DFT results

Calculations on wurtzite AlN alloyed with Ca and Ti at 16.7% and 16.7% of the cation sites, respectively ((0001) growth plane, +2% biaxial strain, disorder represented by a single quasi-random Al32Ca8Ti8N48 supercell) with DFT (r2SCAN) (remark: not checked against measurements) yield a lattice constant a of 3.319 Å and a lattice constant c of 5.013 Å.
With r2SCAN+rVV10, we obtain for wurtzite AlN with Y on 8.33% of the cation sites, with the dopants filling adjacent basal planes in turn (stress-free, Al44Y4N48 cell) (remark: not checked against measurements) a lattice constant a of 3.159 Å and a lattice constant c of 5.052 Å.
With DFT-LDA, we obtain for wurtzite GaN with Li on 12.5% of the cation sites and Zr on 25% of the cation sites (stress-free, one quasi-random Ga30Zr12Li6N48 cell) (remark: not checked against measurements) a lattice constant a of 3.305 Å and a lattice constant c of 5.048 Å.
With DFT-LDA, we obtain for layered hexagonal AlN alloyed with Zn and W (25% and 8.33% of the cation sublattice, respectively), flat layers imposed (zero stress, one Al32Zn12W4N48 special quasirandom structure (SQS)) (remark: not checked against measurements; an electronic state is unsure) a lattice constant a of 3.324 Å and a lattice constant c of 4.261 Å.
Calculations on anatase TiO2:In,V (1 In and 1 V at Ti sites, 8-formula-unit cell) (lowest arrangement found, stress-free, space group Cmm2, the ideal anatase cell's axes a ≤ b) with DFT-LDA (remark: not checked against measurements) yield a lattice constant a of 3.674 Å, a lattice constant b of 3.766 Å, a lattice constant c of 9.996 Å and a volume per formula unit of 34.57 Å³.
Calculations on PdHf2Sb3 [P-4m2] with DFT (r2SCAN) yield a lattice constant a of 3.937 Å and a lattice constant c of 8.561 Å.
With DFT (r2SCAN), we obtain for LaNiGa2 [Cmmm] (axes a < c < b) a lattice constant a of 4.235 Å, a lattice constant b of 17.563 Å and a lattice constant c of 4.248 Å.
Calculations on the 180° domain wall on (10-10) in wurtzite Zn0.833Ca0.167O (the zigzag inversion boundary IDB*, one random arrangement of 216 sites) with r2SCAN+rVV10 yield a lattice constant a (of a single domain) of 3.316 Å and a lattice constant c (of a single domain) of 5.223 Å.
Calculations on planar-constrained hexagonal h-Al0.67Sc0.33N with 4.17% of the cations replaced by In (zero stress, one Al30Sc16In2N48 special quasirandom structure (SQS)) with DFT-LDA (remark: not checked against measurements) yield a lattice constant a of 3.424 Å and a lattice constant c of 4.263 Å.
With DFT (r2SCAN), we obtain for polar orthorhombic (Pca21) Hf0.5Zr0.5O2 with Ta on 6.25% of the cation sites and N on 3.12% of the anion sites (zero stress, one Hf15Zr15Ta2O62N2 special quasirandom structure (SQS)) (remark: not checked against measurements) a lattice constant a of 5.263 Å, a lattice constant b of 5.041 Å and a lattice constant c of 5.075 Å.
Calculations on planar-constrained hexagonal h-Ga0.75Sc0.25N with 4.17% of the cations replaced by La (zero stress, one Ga34Sc12La2N48 special quasirandom structure (SQS)) with DFT (PBEsol) (remark: not checked against measurements) yield a lattice constant a of 3.454 Å and a lattice constant c of 4.626 Å.
Calculations on Ruddlesden-Popper Sr3Ti2O7 ((001) film at +1% biaxial strain, space group I4/mmm, the ideal Ruddlesden-Popper cell's axes a ≤ b) with DFT-LDA (remark: not checked against measurements; its symmetry isn't settled) yield a lattice constant a of 3.888 Å, a lattice constant b of 3.888 Å, a lattice constant c of 19.903 Å, a volume per formula unit of 150.45 Å³ and a mean bond angle at the anions that join octahedra of 178.4 degrees.
In experiments on ReY3B7 (Cmcm), a = 3.525, b = 15.8, c = 9.366 Å (diffraction, on the paper's own axes). With DFT (r2SCAN), we obtain for ReY3B7 [Cmcm] (axes a < c < b) a lattice constant a of 3.540 Å, a lattice constant b of 15.809 Å and a lattice constant c of 9.355 Å.
With DFT (PBEsol), we obtain for cubic rocksalt (B1) GaN with lithium and niobium substituting 8.33% and 8.33% of the cations, respectively (zero stress, one Ga40Li4Nb4N48 special quasirandom structure (SQS)) (remark: not checked against measurements) a lattice constant a of 4.249 Å.
With DFT-LDA, we obtain for nonpolar layered hexagonal GaN with its layers held flat and magnesium substituting for 4.17% of the cations and oxygen for 4.17% of the anions (zero stress, one Ga46Mg2N46O2 special quasirandom structure (SQS)) (remark: not checked against measurements) a lattice constant a of 3.288 Å and a lattice constant c of 4.648 Å.
With DFT (r2SCAN), we obtain for rock salt GaN with Yb on 8.33% of the cation sites (stress-free, one quasi-random Ga44Yb4N48 cell) (remark: not checked against measurements) a lattice constant a of 4.279 Å.